Calculations on CoIn₂ [#70] (under 2.5 GPa) with r2SCAN+rVV10 yield a volume per atom of 17.4 Å³/atom. Experiment gives CoIn2 (Fddd) at ambient pressure a volume of 18.46 Å³/atom (diffraction).
With DFT-PBEsol, we obtain for ordered In₀.₂Al₀.₈Sb [#44] a formation enthalpy of -0.12 eV atom⁻¹.
Calculations on InAsS4 [I-4] with DFT (LDA) (remark: doubtful) yield a hole eff. mass (directional harmonic avg.) of 0.446 m_e.
With DFT-r2SCAN, we obtain for Mg₂Zn₃SSe₄ [#160] a hole eff. mass (directional harmonic avg.) of 0.435 m_e.
With WC, we obtain for BaLaNaS₃ [#63] a volume per atom of 26.5 Å³/atom.
With MACE-MPA-0 (machine-learned potential), we obtain for Pb3Sn2SSe4 [R3m] (-3% biaxial strain in the (0001) plane) an E_strain of 9.089 meV/atom and an avg. in-plane stress (+ = tension) of -1.699 GPa.
Calculations on ordered FeAl₁.₅Ga₀.₅ [#5] (constrained to the Ru₂Al₃Ga lattice) with DFT-r2SCAN yield a mean distance to the closest neighbouring atom of 2.558 Å and an average distance from the Fe site to its 10 nearest neighbors of 2.640 Å.
Calculations on MgTaRuCu [#216] with MACE-MPA-0 (machine-learned potential) (remark: without LO-TO splitting) yield a maximum zone-center phonon frequency (no LO-TO splitting) of 303 cm⁻¹.
Calculations on Y₃GaSe₄S₂ [#1] ((001)-plane biaxial strain: +1.2%) with DFT-HSE06 yield a calculated minimum direct band gap of 2.566 eV.
With DFT-r2SCAN, we obtain for TiBi [#198] a formation enthalpy of -0.17 eV atom⁻¹.
Calculations on HfZrI₄Cl₂ [#5] with r2SCAN+D3(BJ) (remark: doubtful) yield a D(E) averaged from about 0.2 eV below to about 0.2 eV above EF of 0.312 states/eV per atom.
With DFT-PBEsol, we obtain for La₂FePdGe₄ [#38] (AFM, alternating (100) planes) a net magnetization of 0.00 Bohr magnetons per atom.
With PBEsol+DMFT, we obtain for Ta₄Ru₂CoCu [#38] a largest paramagnetic-state d-shell local moment at long times of 0.935 μB, a largest instantaneous d-electron local moment of 1.614 μB and a mass enhancement factor of 1.757.
Calculations on Rb₃CrO₈ [#121] (constrained to the K₃CrO₈ lattice) with RS-DDH yield a net magnetization of 0.08 Bohr magnetons per atom.
With DFT-PBEsol, we obtain for Fe₂Sb₃ [#167] ((0001)-plane biaxial strain: +1.5%) an E_strain of 3.935 meV/atom and an avg. in-plane stress (+ = tension) of 2.231 GPa.
With SevenNet-l3i5+D3(BJ) (machine-learned potential), we obtain for SnH₈ [#119] (under 1 GPa) a volume per atom of 13.9 Å³/atom.